Simulation summary

Crystal & Space group & Case & lab value & Functional & Average volume per atom [Å³/atom] \\
\hline
SbSI & Pnma & +2.25% uniaxial strain along [001] & unstrained SbSI (Pnma): volume = 29.73 Å³/atom (diffraction) & PET-OMAD-S+D3(BJ) (machine-learned potential) & 26.6 \\
zincblende GeSi & - & - & - & revTPSS & 21.5 \\
CuCo2Ni & P-6m2 & - & - & EAM (force field) & 11.3 \\
rhombohedral AuC2N2Na & R-3 & under 2.5 GPa pressure & - & r²SCAN & 15.7 \\
FeGe2 & Fmmm & +2% biaxial strain in the (001) plane & - & CHGNet 0.3.0 (machine-learned potential) & 14.7 \\
orthorhombic GaIn5N6 & Amm2 & - & - & PBEsol & 14.2 \\
kesterite AZTS & - & - & - & PBEsol & 22.3 \\
monoclinic AuInS3 & C2/c & (100)-plane biaxial strain: +2.4% & - & PET-OMAD-S (machine-learned potential) & 21.9 \\
A15 Ti3Hg & Pm-3n & - & volume = 17.44 Å³/atom (diffraction) & r²SCAN & 17.4 \\
ScAu2 & I4/mmm & - & - & LAK & 19.4 \\
rhombohedral AlGaN2 & R3m & - & - & PET-OMat-S (machine-learned potential) & 11.2 \\
Cu3GeO4 & Cm & at 3 GPa & - & rev-vdW-DF2 & 10.6 \\